| Crystal | Space group | Case | experiment | Theory | Result |
|---|---|---|---|---|---|
| YNiSb | F-43m | - | volume 20.96 Å³/atom (diffraction) | r2SCAN | atomic volume 21.2 Å3/atom |
| scheelite-type LuLF | - | input structure in space group C2/c | band gap 10.4 eV (scheelite, single crystal) | HSE06@PBE | calculated direct gap Eg,dir 10.29 eV |
| trigonal Ni4Cu5Ru3 | P3m1 | - | - | r2SCAN | atomic volume 12.0 Å3/atom |
| monoclinic GeSiO3 | P2/c | - | - | DD-RSH-CAM | calculated direct gap Eg,dir 5.677 eV |